{"formula": "Cs3 P1 S3", "sg": "R3m, no. 160", "xc": "r²SCAN+D4", "V/N [Å³ per atom]": 33.6}
{"formula": "Ca2 Ga1 Pt2", "sg": "C2/m, no. 12", "xc": "r²SCAN+SOC", "V/N [Å³ per atom]": 21.1}
{"formula": "Rh3 Zn1", "sg": "I4/mmm, no. 139", "xc": "r²SCAN+rVV10", "V/N [Å³ per atom]": 13.5}
{"formula": "α-Sn", "sg": "Fd-3m", "lab value": "volume 34.19 Å³/atom (diffraction)", "xc": "PET-MAD-S 1.6 (machine-learned potential)", "V/N [Å³ per atom]": 35.6}
{"formula": "F6 Li2 Na1 Zn1", "sg": "Fm-3m, no. 225", "xc": "WC", "V/N [Å³ per atom]": 13.1}
{"formula": "zinc hexafluorotitanate", "sg": "R-3, no. 148", "xc": "r2SCAN meta-GGA", "remark": "doubtful: two programs disagree under PBEsol", "V/N [Å³ per atom]": 12.9}
{"formula": "Al1 Ca3 O1", "sg": "Pm-3m, no. 221", "case": "+1% uniaxial strain along [110]", "xc": "MACE-MPA-0 (machine-learned potential)", "V/N [Å³ per atom]": 23.1}
{"formula": "Cs2 F6 In1 Rb1", "sg": "R-3, no. 148", "xc": "SCAN+rVV10", "V/N [Å³ per atom]": 20.5}
{"formula": "Fe4 Hf1 Pd1", "sg": "F-43m, no. 216", "xc": "HSE06 hybrid DFT", "V/N [Å³ per atom]": 14.3}
{"formula": "GeSi3", "sg": "P-4m2", "case": "+0.75% biaxial strain in the (001) plane", "xc": "rSCAN", "V/N [Å³ per atom]": 20.9}
{"formula": "Al1 Ir1 Li1 Ta1", "sg": "F-43m, no. 216", "xc": "DFT-LDA", "V/N [Å³ per atom]": 13.9}
{"formula": "Hg1 Sc2 Se2 Te2", "sg": "C2, no. 5", "xc": "r2SCAN meta-GGA", "V/N [Å³ per atom]": 33.7}